Simulation summary

With HSE12s, we obtain for BAl2N2As in P3m1 a volume of 11.5 Å³ per atom. Calculations on Ru2CoAgAl6 in Amm2 (at 15 GPa) with PET-OMAD-S (machine-learned potential) yield a volume of 12.6 Å³ per atom. In experiments on Ag3In (Pm-3m), the volume is 17.79 Å³/atom (diffraction). Calculations on alpha′-Ag3In in Pm-3m with DFT-PBEsol yield a volume of 17.7 Å³ per atom. Calculations on YAu2Al in Fm-3m with DFT (r2SCAN) yield a volume of 19.6 Å³ per atom. With DFT-PBEsol, we obtain for SmPtGe in Cmcm a volume of 20.8 Å³ per atom. Calculations on ZrTiV3Co in R3m with r2SCAN+rVV10 yield a volume of 14.8 Å³ per atom. Calculations on Al5P3As2 in C2 with DFT (r2SCAN) yield a volume of 21.4 Å³ per atom. Calculations on Hf2TiCrN4 in P2/m with MACE-MPA-0 (machine-learned potential) yield a volume of 10.4 Å³ per atom. Experiment gives C16H4Cl4N4 (P-1) a volume of 12.89 Å³/atom (296 K, diffraction). With rVV10, we obtain for C16H4Cl4N4 in P-1 a volume of 12.4 Å³ per atom. With DFT (r2SCAN), we obtain for Y2Co4Si3P in P4mm (-1% uniaxial strain along [110]) a volume of 14.2 Å³ per atom. With PET-MAD-S 1.6 (machine-learned potential), we obtain for Pt2Al3 in P-3m1 (-1% uniaxial strain along [11-20]) a volume of 15.9 Å³ per atom. With DFT (r2SCAN), we obtain for Rh2Cu3 in R-3m a volume of 12.6 Å³ per atom. Calculations on In2Ga2Te3S in Cmcm with DFT (r2SCAN) yield a volume of 29.3 Å³ per atom. Calculations on CrRuTe in Cmcm (at 4 GPa) with r2SCAN+D3(BJ) yield a volume of 18.4 Å³ per atom. Calculations on Ta3Co3Al2 in R32 with DFT-PBEsol yield a volume of 14.0 Å³ per atom. With hybrid DFT (HSE06), we obtain for Pb5HgSe6 in C2/m (+1.5% biaxial strain in the (001) plane) a volume of 28.8 Å³ per atom.